- hexagonal diamond Si (space group P63/mmc): HSE06 with spin-orbit coupling calculated bandgap 0.95 eV [expt.: band gap = 1.2 eV (4-layer polytype, optical transmission)]